Computed values

Task: estimate the HSE06@PBE result for monoclinic InSe (C2/m) (+2.25% biaxial strain in the (010) plane, other dimensions held).
Answer: calculated minimum vertical band gap 1.481 eV
In the lab, unstrained InSe (layered) shows a smallest direct gap of 1.42 eV (optical).

Q: What does DFT-PBEsol give for ZnSnO3 (zinc metastannate) (#155) (R3 starting geometry)?
A: The calculated minimum vertical band gap is 1.198 eV.
In experiments on ZnSnO3 (R-3), the optical gap is 3.7 eV (at an unstated temperature, by optical absorption).

Q: What does HSE06@PBE give for the magnesium cadmium telluride MgCdTe2 (#160) ((0001) plane strained biaxially by -2%)?
A: The calculated minimum vertical band gap is 2.127 eV.

Q: What does DFT (LDA) give for wurtzite copper(I) iodide ([0001] axis strained by +1.6%, remaining dimensions unchanged)?
A: The calculated minimum vertical band gap is 1.593 eV.
Measurements on unstrained CuI (sphalerite, F-43m) find a band gap of 3.06 eV (298 K).

Task: estimate the DFT-PBEsol result for Mg2Zn2S3Se (#156) ((0001) biaxial strain, ε∥ = +1.6%, ε⊥ = 0).
Answer: calculated minimum vertical band gap 1.758 eV

Task: estimate the PBE+D3(BJ) result for the potassium aluminum telluride KAlTe2 (#140) ((001) plane strained biaxially by -1%).
Answer: calculated minimum vertical band gap 1.732 eV

Q: What does GW (G₀W₀@LDA) give for NaMgF3 (Pm-3m)?
A: The calculated minimum vertical band gap is 10.99 eV.

Q: What does HSEsol give for the hafnium platinum sulfide HfPtS4 (#10)?
A: The calculated minimum vertical band gap is 1.814 eV.